r2SCAN gives Ca3HfO5 (P21/c) a magnetic moment of 0.0 μB per atom. r2SCAN predicts that the Co₂Pt₃ (0001) surface (P3̄m1) has a work function of 5.0 eV. an optimally tuned hybrid gives CaF₂ (P6̄2m) a calculated band gap of 12.4 eV. In the lab, CaF2 (Fm-3m) shows a band gap of 12.0 eV. r2SCAN+U predicts that CrCuLiMgO₄ (P2/m) has a formation energy of -2.1 eV per atom.